GGA-PBEsol predicts that HfInNSc in P-3m1 has a K_0 of 128 GPa. r2SCAN+U predicts that CrF2 in P42/mnm has an average volume per atom of 13.9 Å^3/atom. Experiment gives CrF2 (P21/c) a volume of 12.96 Å³/atom (diffraction). a fit to the RPA's screening (on r2SCAN's bands) predicts that B4BeS7 in C2 has a reciprocal screening length of 1.37 Å⁻¹. HSE gives M′-samarium orthotantalate (remark: 4f levels left out) a calculated minimum vertical gap between the valence and conduction bands of 6.03 eV and a calculated band gap in the presence of spin-orbit coupling of 5.58 eV. In the lab, SmTaO4 (C2/c) shows an optical gap of 3.68 eV (diffuse reflectance). HSE predicts that Cu2GeTe4Zn in Pc has a magnetic moment per atom of 0.00 μ_B/atom. r²SCAN gives In5Nb11O30 in R3m an average volume per atom of 14.9 Å^3/atom. r2SCAN+U gives FeK2O3 in Pbcn an average volume per atom of 15.4 Å^3/atom. r2SCAN+rVV10 gives As2SbSn3 in I4/mmm a heat of formation of -0.04 eV per atom. r2SCAN+U gives Mg3VO4 in I4/mmm a heat of formation of -2.80 eV per atom. r2SCAN+rVV10 gives ScSe5 in Cmcm a crystal density of 4.73 g cm⁻³, a formation energy with respect to competing phases of 128 meV per atom, a crystal binding energy relative to isolated atoms of 3.65 eV per atom and a N(E_F) of 0.22 per eV per atom. HSE predicts that Mg2P2Sr in P-3m1 has a heat of formation of -1.09 eV per atom. r²SCAN gives Co8Sn in I4/mmm an average volume per atom of 11.8 Å^3/atom. r²SCAN gives Mg6Pd3Sn in Cmmm a heat of formation of -0.47 eV per atom. r²SCAN gives famatinite In0.25Ga0.75As a crystal density of 5.38 g cm⁻³ and a formation energy with respect to competing phases of 12 meV per atom. r²SCAN predicts that Ca3S5Sc2 in C2/m has a reflectance difference between polarizations at 555 nm of 7 points. r2SCAN+rVV10 gives the (111) surface of K5InS4 in Pbca (remark: perhaps lowered by a distortion) a specific surface energy of 0.32 J/m^2. r²SCAN gives BCLi2 in R3m a magnetic moment per atom of 0.00 μ_B/atom. r2SCAN+U gives Mn2O8W3 in P63mc a crystal density of 8.64 g cm⁻³ and a formation energy with respect to competing phases of 92 meV per atom. r2SCAN+rVV10 predicts that BNSe in P21 has a magnetic moment per atom of 0.00 μ_B/atom. Boltzmann equation in PET-MAD, on a structure that the potential relaxed and DFT didn't gives CdS2 in Pa-3 (temperature: 300) a relative coherence contribution to the lattice thermal conductivity at 300 K (BTE, machine-learned potential) of 6.00 %, a four-phonon scattering fraction for heat-carrying phonons at 300 K (BTE, MLIP) of 7.0 %, a MFP below which phonons contribute 50% of κ_lat at 300 K (ML potential, BTE) of 58.2 nm, a lattice thermal conductivity along the a axis at 300 K from the Boltzmann transport equation with a machine learning interatomic potential of 3.00 W/(m K), a κ_ph,b (300 K, MLIP + BTE) of 3.00 W/(m K) and a c-axis κ_lat at 300 K from Boltzmann transport with a machine-learned force field of 3.00 W/(m K). perturbation theory (r2SCAN) gives GaO6PbSb in P42nm (temperature: 300, bands: hse06, carriers: electrons, doping: 19) an AMSET input high-frequency relative permittivity of 5.0. r2SCAN+DMFT at 600 K predicts that O6Ru2Ti in P21212 (double counting: following, bands: r2scan, kelvin: 600) (remark: with mostly assumed scattering) has an electronic contribution to the thermal conductivity of the paramagnetic phase at 600 K (DMFT) of 5.3 W/(m K). HSE gives MgTa2N4 in Cmcm an average volume per atom of 11.0 Å^3/atom. DD-RSH-CAM with spin-orbit coupling predicts that ordered Ga0.5Al0.5Sb in P-4m2 has a calculated band gap of 0.95 eV. r²SCAN predicts that a (100)-oriented Ge3NdNi surface in Cmmm (no spin) has a specific surface energy of 1.23 J/m^2. PBE0 predicts that ordered CsRb1.5K0.5TaO4 in P1 has a low-frequency dielectric constant of 8.1. r2SCAN+rVV10 predicts that Cs2InSb2 in Cmcm has a rigidity modulus of 9 GPa and a Young's modulus of elasticity of 21 GPa. r2SCAN+U gives CaV2O6 in Cmme a magnetic moment per atom of 0.00 μ_B/atom. r²SCAN gives a (20-1)-oriented Ge3Na2P3 surface in C2/m a specific surface energy of 0.39 J/m^2. r2SCAN+U predicts that Bi3Ni2Sb3O14 in C2 has a K_0 of 128 GPa. GGA-PBEsol predicts that Ru3ScTi2 in P4/mmm has a heat of formation of -0.69 eV per atom. r²SCAN gives a (10-14)-oriented CNNb2 surface in R-3m a work function Φ of 3.29 eV.